Simulation summary

Calculations on ZnFeP2O7 (space group P1) with GAM yield a maximum site-projected spin moment of 3.638 μB.
Calculations on cubic MnZrF6 with GGA-PBEsol yield a maximum site-projected spin moment of 4.362 μB.
In experiments on Ni2SiO4 (Pnma), the ordered moment is 2.03 μB (for Ni, 2 K, neutron powder diffraction). Calculations on Ni2SiO4 spinel with TPSS yield a maximum site-projected spin moment of 1.605 μB.
With MS-B86bl, we obtain for TiCrSn2O8 (space group Immm) a maximum site-projected spin moment of 2.012 μB.
With HSE06+D3(BJ), we obtain for 1T-Gd2CCl2 a maximum site-projected spin moment of 7.005 μB.
Calculations on YMoO3 (space group Pnma) (+1.2% uniaxial strain along [001]) with r²SCAN (remark: not the ground state) yield a maximum site-projected spin moment of 1.918 μB, a strain energy per atom of 0.830 meV atom⁻¹ and a stress along the uniaxial loading direction (positive for tension) of 1.834 GPa.
Calculations on PuCl3 (space group P63/m) (+3% biaxial strain in the (0001) plane) with BLYP+U yield a maximum site-projected spin moment of 5.122 μB.
Calculations on CoNbO3 (space group R-3) with SOGGA yield a maximum site-projected spin moment of 1.853 μB.